Within PBEsol, SrRuO3 (P21/m) is found to have a bulk elastic modulus of 141 GPa. As measured, SrRuO3 (orthorhombic perovskite, Pnma) has a bulk modulus of 192 GPa (powder, 300 K, high-pressure XRD equation of state).
PtHf3S2Se6 (P2/m) (-1% uniaxial strain along [010]) was studied in HSE06+D3, where its a-axis lattice constant equals 6.312 Å, its length of lattice vector b equals 3.644 Å, its c lattice constant equals 12.40 Å, its mass per unit volume equals 7.388 g/cm^3, its nearest-neighbor distance averaged over all atoms equals 2.561 Å and its d_min(Pt–first shell) equals 2.408 Å.
NiN4H6O4 (C2/m) (at 4 GPa) was studied in r2SCAN, where its median photon energy of the optical transitions equals 5.933 eV.
Ga3Pt2Y2 (C2/m) (on the lattice of Y2Ni2Ga3) was studied in r2SCAN, where its nearest-neighbor distance averaged over all atoms equals 2.615 Å and its mean Pt-site bond distance (CN = 10) equals 2.753 Å.
Within LDA, Pt2VS6 (P-3m1) (at 4 GPa) is found to have a calculated band-gap energy of 0.00 eV.
Within MS-B86bl, Al4CuMn3 (Pmmm) (+2.4% biaxial strain in the (001) plane) is found to have a magnetization M of 0.93 μB per atom.
AlGa6Mg (P4/mmm) was studied in PET-OMat-S (machine-learned potential), where its bulk elastic modulus equals 47 GPa.
TiVSe3Te (Cm) was studied in OFR2 (remark: doubtful: it includes the strain energy of another functional's geometry), where its formation energy from the elements equals -0.90 eV/atom.
NiZrGe (P4/nmm) (at 15 GPa) was studied in PBEsol+DMFT, where its largest long-lived d-shell local moment in the paramagnetic state equals 0.109 Bohr magnetons, its largest instantaneous d-electron local moment equals 0.999 Bohr magnetons and its quasiparticle mass enhancement equals 1.273.
Ag3RhTiHf (P4mm) was studied in PBEsol, where its reflectance (589 nm) equals 51.94 %, its extinction coefficient κ (λ = 589 nm) equals 2.993 and its extinction coefficient κ (λ = 193 nm) equals 2.317.
Within PBEsol, TaTl2KSe4 (I-42m) is found to have an atomic volume of 30.1 A^3/atom.
Within r2SCAN, CuSrO2 (Cmmm) (on the lattice of SrAgO2) is found to have a nearest-neighbor distance averaged over all atoms of 2.109 Å and a mean distance between the Cu site and its first-shell neighbors of 1.991 Å.